- La3ZnN [P4/mbm, no. 127]: r2SCAN+rVV10 volume 25.6 Å³ per atom
- Sr2Zn7F18 [P-1, no. 2]: DFT (r2SCAN) volume 12.1 Å³ per atom
- α-V2O5: r2SCAN+rVV10 volume 12.3 Å³ per atom; vs expt.: volume = 12.80 Å³/atom (292 K, diffraction)
- C7H8BrNO2 [P2_1/c, no. 14]: r2SCAN+rVV10 volume 10.2 Å³ per atom
- IrBr2Cl [C2/m, no. 12]: r2SCAN+rVV10 volume 25.0 Å³ per atom
- Sr6Au3Zn [P2_1/m, no. 11]: DFT (r2SCAN) volume 35.6 Å³ per atom
- NdRhSi3 [I4mm, no. 107]: DFT (r2SCAN) volume 17.5 Å³ per atom
- Ni20AlB14 [Fm-3m]: DFT (r2SCAN) volume 8.5 Å³ per atom
- EuMnI4 [P2/m, no. 10]: r2SCAN+U+rVV10 volume 38.5 Å³ per atom
- LiBiOS [Pca2_1, no. 29]: r2SCAN+rVV10 volume 18.5 Å³ per atom
- Cu2PtO4 [C2/m, no. 12]: r2SCAN+U volume 11.1 Å³ per atom
- ThRuH6 [R-3m, no. 166]: DFT (r2SCAN) volume 8.5 Å³ per atom
- LaRhCuSn2 [P4/nmm, no. 129]: DFT (r2SCAN) volume 21.8 Å³ per atom
- TaTe2 [Fmm2, no. 42]: r2SCAN+rVV10 volume 28.0 Å³ per atom; vs expt.: TaTe2 (C2/m): volume = 26.32 Å³/atom (diffraction)
- BaPd4Si4 [I4/m]: DFT (r2SCAN) volume 18.3 Å³ per atom
- Y3TeSe2 [P-3m1]: r2SCAN+rVV10 volume 25.3 Å³ per atom